formula, symmetry, functional, volume [Å³/atom], experiment
Tl2Se5, C2/m, r2SCAN+rVV10, 27.6, -
ordered In0.75Ga1.25O3, Ia-3d, r2SCAN, 11.1, -
K3Mg2O6Pa, C2/m, r2SCAN, 14.2, -
C5H4Br13Cu5N, P-1, r2SCAN+rVV10, 20.8, "volume = 21.34 Å³/atom (295 K, diffraction)"